Calculated properties

We ran MS2 on β-SrSi2 (I41/amd) (+1.2% uniaxial strain along [001]) and found that its calculated band gap is 0.00 eV. As measured, unstrained SrSi2 (P4332) has a band gap of 0.04 eV (polycrystal, electrical transport).
We ran DFT-PBEsol on IrCoNiPdSi₈ (R3m) and found that its calculated band gap is 0.00 eV.